DFT results

| Crystal | Space group | System | Theory | Remark | Result | lab value |
|---|---|---|---|---|---|---|
| KMg2Cd2P3 | R-3m | - | DFT-r2SCAN | doubtful | electron effective mass 0.35 m0 | - |
| Ca2Mg2Au4AlGa | C222 | - | PET-OMat-S (machine-learned potential) | - | atomic volume 21.8 A^3/atom | - |
| Ag3TiF7 | R3m | +1% strain applied along the [11-20] axis | HSE12s | - | theoretical Eg 3.81 eV | - |
| SrNiCuAl | R3m | - | r²SCAN-L | - | theoretical Eg 0.00 eV | - |
| AgZnPO4 | I-4 | - | DFT-PBEsol | without LO-TO splitting | highest optical phonon frequency at Γ 989 cm-1 | - |
| PtPd | I41/amd | - | PBEsol+DMFT | - | largest local d moment surviving at long times in the paramagnet 0.089 μB; instantaneous d-shell moment (maximum over sites) 0.779 μB; quasiparticle mass enhancement 1/Z 1.063 | - |
| CdI2-type VI2 | P-3m1 | uniaxial strain ∥ [1-100]: +3%, transverse dimensions constant | DFT (LDA) | without LO-TO splitting | highest optical phonon frequency at Γ 204 cm-1 | - |
| C15 TiCo2 | Fd-3m | +1% biaxial strain in the (110) plane | MEAM (force field) | - | atomic volume 12.3 A^3/atom | unstrained TiCo2 (Fd-3m): volume = 12.55 Å³/atom (diffraction) |
| Mg3V2O8 | Cmce | +1% biaxial strain in the (001) plane | DFT-HSE06 | - | theoretical Eg 5.07 eV | unstrained Mg3V2O8 (Cmce): optical gap = 3.85 eV (fundamental absorption boundary, optical absorption) |
| BeHg3S2Se2 | Fmm2 | - | DFT-PBEsol | without LO-TO splitting | highest optical phonon frequency at Γ 522 cm-1 | - |
| Hg3Sb2Cl2 | P-1 | - | r²SCAN+D3(BJ) | doubtful: the gap is so narrow that the bands may be inverted | electron effective mass 0.13 m0 | - |
| SrAgO2 | Cmmm | - | DFT-PBEsol | - | atomic volume 15.0 A^3/atom | - |
| Sr2Fe2OSe2F2 | I4/mmm | at 12 GPa | PBEsol+DMFT | - | largest local d moment surviving at long times in the paramagnet 3.763 μB; instantaneous d-shell moment (maximum over sites) 3.798 μB | - |
| MgCdSSe | P3m1 | P = 8 GPa | DFT-HSE06 | - | theoretical direct band gap 2.712 eV | - |
| WVMo2S8 | P-6m2 | in the WHfMo2S8 lattice | HISS | - | theoretical Eg 0.00 eV | - |
| Ca2LaTaO6 | R-3 | in the Sr2LaTaO6 lattice | GAM | - | static dielectric constant ε0 87.5 | unstrained Ca(La0.5Ta0.5)O3 (alloy, perovskite, P21/c): static permittivity = 23 (ceramic, microwave frequency) |
| BaBe2P2 | I4/mmm | - | r²SCANh | - | theoretical Eg 0.95 eV | - |
| InAl2B2As5 | R3m | - | DFT-HSE06 | - | theoretical Eg 0.15 eV | - |
| Ba2AuO4 | I4/mmm | - | DFT-PBEsol | - | atomic volume 16.0 A^3/atom | - |
| Ta3In | P4/mmm | - | PET-OMAD-S (machine-learned potential) | without LO-TO splitting | highest optical phonon frequency at Γ 187 cm-1 | - |
| PtCu2Al | P4/mmm | - | RPA@r²SCAN | - | heat of formation -0.48 eV atom⁻¹ | - |
| LaCo2PtAl2 | Cccm | - | DFT-HSE06 | - | density of states within about 0.4 eV of the Fermi energy 0.400 states/eV per atom; GH 79.60 GPa; isotropic Young's modulus in the Voigt–Reuss–Hill (VRH) scheme 200.4 GPa; maximum phonon frequency at Γ (simulation cell) 408.3 cm-1; Poisson's ratio (Hill) 0.259; polycrystalline longitudinal sound velocity 5.313 km/s | - |
| LaGaSe2 | Pmn21 | - | DFT-PBEsol | - | static dielectric constant ε0 26.4 | - |
| Pb3CdSnTe5 | R3m | - | DFT-r2SCAN | - | minimum optical phonon frequency ω_min at the Γ point (imaginary modes negative) 19.54 cm-1 | - |